DFT results

## monoclinic C8H8BrNO2 (P21/c)
r2SCAN+rVV10 results
atomic volume: 10 Å3/atom

## BaPtBi (P63/mmc)
r2SCAN+rVV10 results
atomic volume: 31 Å3/atom

## rhombohedral Mg8PbBi6 (R-3)
r2SCAN+rVV10 results
atomic volume: 29 Å3/atom

## Li4Mn3Sb(PO4)4 (P1)
r2SCAN+U results
atomic volume: 12 Å3/atom

## tetragonal Ba2MgPd4Bi3 (P-4m2)
r2SCAN+rVV10 results
atomic volume: 25 Å3/atom

## Y3FeAlS7 (P63)
r2SCAN meta-GGA results
atomic volume: 21 Å3/atom

## monoclinic Na3NdY2S6 (C2/m)
r2SCAN meta-GGA results
atomic volume: 23 Å3/atom

## La2S3 (Pnma)
r2SCAN+rVV10 results
atomic volume: 25 Å3/atom
measured: volume = 25.78 Å³/atom (diffraction)

## ZrTiCoIr (F-43m)
r2SCAN meta-GGA results
atomic volume: 16 Å3/atom

## RbPaAs2O6 (R-3)
r2SCAN meta-GGA results
atomic volume: 18 Å3/atom

## rhombohedral Li4Y3PuTe8 (R-3m)
r2SCAN+rVV10 results
atomic volume: 29 Å3/atom

## SbTeSe3 (P21/m)
r2SCAN+rVV10 results
atomic volume: 32 Å3/atom